Computed values

## MgGaSbTe in No. 156
r2SCAN+rVV10 results
mass that the first step gives off as Te: 37.2 %

## Bi₃O₄Cl in No. 123
DFT (PBE) results
energy of formation: -1.2 eV/atom

## Cu₂Cd₃Se₄ in No. 115
r2SCAN+rVV10 results
energy of formation: -0.4 eV/atom

## YbBO3 in R-3c
DFT (r2SCAN) results
volume: 11 Å³/atom
measured: YbBO3 (P63/mcm): volume = 10.53 Å³/atom (diffraction)

## Al₃AsP₂ in No. 131
hybrid DFT (HSE06) results
calculated least direct gap: 1.92 eV

## SrCa₂P₂ in No. 164
HSEsol results
energy of formation: -1.3 eV/atom

## V₄SeS₃ in No. 187
DFT (r2SCAN) results
energy of formation: -1.2 eV/atom

## ThIr₂As₂ in No. 129
DFT (PBE) results
volume: 19 Å³/atom

## CdCr(BF₄)₂ in No. 2
r2SCAN+rVV10 results
energy of formation: -2.6 eV/atom

## TiNi₃Rh₃B₃ in No. 186, temperature: 1600
PET-MAD, by classical dynamics at 300 K results
linear thermal expansion at 300 K in dynamics under a universal potential: 10.7 10⁻⁶/K

## BaH(NH₂) in No. 12
DFT (r2SCAN) results
net moment: 0.0 μB/atom

## Cs₂BaSrI₆ in No. 146
r2SCAN+rVV10 results
net moment: 0.0 μB/atom

## NaSbTeSe in No. 9
r2SCAN with spin-orbit coupling results
spin splitting at the valence edge in r2SCAN: 151 meV
Rashba coefficient of the valence edge in r2SCAN: 3.20 eV Å
share of the valence edge's spins on one axis in r2SCAN: 99 %
overall share of the valence edge's spins on one axis in r2SCAN: 90 %
spin splitting at the conduction edge in r2SCAN: 261 meV

## ZnThN₂ in No. 33
hybrid DFT (HSE06) results
calculated band gap: 1.6 eV

## PbMoF₆ in No. 148
r2SCAN+U results
energy of formation: -2.7 eV/atom

## Ba₂AuSb in No. 225
the RPA on formation and cohesion (on PBEsol's orbitals) results
formation energy by the RPA: -1.06 eV per atom
cohesive energy by the RPA: 3.42 eV per atom

## KCdAs in P63/mmc, compare: structure
RPBE results
volume in RPBE: 33.19 Å³ per atom
formation energy in RPBE: -0.407 eV per atom

## EuNbO2N in Pmc21
DFT (r2SCAN) results
shear modulus: 76.8 GPa
Young's modulus: 198 GPa

## Y₃Pt₂P₂ in No. 166
r2SCAN+rVV10 results
volume: 23 Å³/atom

## K₂CuP in No. 63
DFT (r2SCAN) results
volume: 26 Å³/atom

## orthorhombic InS in No. 58
hybrid DFT (HSE06) results
calculated band gap: 1.8 eV
measured: band gap = 1.9 eV (orthorhombic)

## Ni₂GeF₈ in No. 12
r2SCAN+rVV10 results
largest atomic moment: 1.69 μB
magnetisation: 0.00 T
lead of parallel spins over the best other order: -1 meV per magnetic atom

## Mn₂O₃ in No. 15
DFT (r2SCAN) results
density: 5.14 g/cm³
energy above competing phases: 28 meV/atom
cohesive energy: 5.04 eV/atom
measured: Mn2O3 (Ia-3): cohesive energy = 2267.9 kJ/mol (enthalpy of atomisation at 298 K); Mn2O3 (cubic, Ia-3): density = 5 g/cm³ (298 K)

## SrBe₂N₂ in No. 140, no spin
DFT (r2SCAN) results
density: 3.75 g/cm³
cohesive energy: 5.02 eV/atom